We ran an optimally tuned hybrid (PBE-based) on NaPbF3 in Cmcm and found that its tuned share of exact exchange at short range is 37.6 % and its spread of the Wannier function that it's tuned on is 1.36 Å².
When K2Nb3Tc3Te6 in P-6 is calculated with r2SCAN+rVV10, the net magnetic moment is 0.00 μB per atom.
We ran HSE06 with spin-orbit coupling on cubic CdS in F-43m and found that its calculated band gap is 2.08 eV. In the lab, CdS (F-43m) shows a band gap of 2.42 eV (sphalerite, 298 K).
When defect stannite ZnIn2Se4 is calculated with r2SCAN+rVV10, the density is 5.38 g/cm³, the energy above competing phases is -18 meV/atom and the cohesive energy is 3.28 eV/atom. Experiment gives ZnIn2Se4 (defect chalcopyrite, I-4) a density of 5.44 g/cm³.
We ran PBE on LiScSi in P-62m and found that its net magnetic moment is 0.00 μB per atom.
We ran HSEsol on Mg2SiSe4 in I-4 and found that its formation energy is -0.99 eV per atom.
We ran PBE on CrB in Pnma and found that its volume is 8.4 Å³ per atom. When CrB (Cmcm) is measured, the volume is 8.55 Å³/atom (diffraction).
When ZrTaSe4 in P2/m is calculated with r2SCAN+rVV10, the net magnetic moment is 0.00 μB per atom.
When RbOsO3 in P6_3/mmc is calculated with r2SCAN, the net magnetic moment is 0.00 μB per atom.
When IrOF4 in C2/c is calculated with HSE06+D3, the calculated band gap is 1.87 eV.
We ran r2SCAN on Mn2FeBe3 in Cm and found that its largest atomic moment is 3.28 μB, its magnetisation is 0.00 T, its size of the spin polarisation at Fermi level is 0.0 % and its lead of parallel spins over the best other order is -43.8 meV per magnetic atom.
We ran r2SCAN+rVV10 on Ba2RhIrN2 in C2/m and found that its net magnetic moment is 0.00 μB per atom.
When BiAs2Te3I3 in C2/m is calculated with r2SCAN+rVV10, the calculated least direct gap is 0.98 eV.
We ran r2SCAN on Cu3Au-type MnNi3 and found that its density is 8.59 g/cm³, its cohesive energy is 4.50 eV/atom and its states at Fermi level is 0.439 per eV per atom.
When Li3Ni2CoO6 in C2/m is calculated with r2SCAN+U (remark: the magnetic order is undecided), the net magnetic moment is 0.00 μB per atom.
We ran r2SCAN on PbHgF4 in Fddd and found that its shear modulus is 18 GPa and its Young's modulus is 50 GPa.
We ran r2SCAN+U on Pb4MnO5 in P2_1/m and found that its volume is 21.7 Å³ per atom.
We ran r2SCAN on Ti2Si in I4/mcm and found that its volume is 15.4 Å³ per atom.
We ran PBE on CeIr3Si2 in Imma and found that its density is 12.93 g/cm³, its energy above competing phases is -22 meV/atom, its cohesive energy is 6.84 eV/atom and its states at Fermi level is 0.91 per eV per atom.
When Fe3O4 in P2_1/m is calculated with r2SCAN+U, the volume is 11.0 Å³ per atom. Experiment gives Fe3O4 (Fd-3m) a volume of 10.56 Å³/atom (diffraction).
We ran r2SCAN+rVV10 on TlInSi2Se6 in P1 and found that its calculated band gap is 2.62 eV.
We ran r2SCAN on IrGe4 in P3_121 and found that its formation energy is -0.12 eV per atom.
We ran r2SCAN+U on FeO(OH) in Pca2_1 and found that its volume is 8.3 Å³ per atom. In experiments on FeO(OH) (Cmc21), the volume is 9.32 Å³/atom (diffraction).
We ran PBEsol+DMFT at 600 K with a fixed double counting, paramagnetic on Fe2RhP in I-4 (double counting: fixed, kelvin: 600) and found that its paramagnet's gap by DMFT is 0.0 eV, its paramagnet's largest lasting local moment along one axis by DMFT is 1.9 μB and its largest instantaneous local moment along one axis by DMFT is 2.43 μB.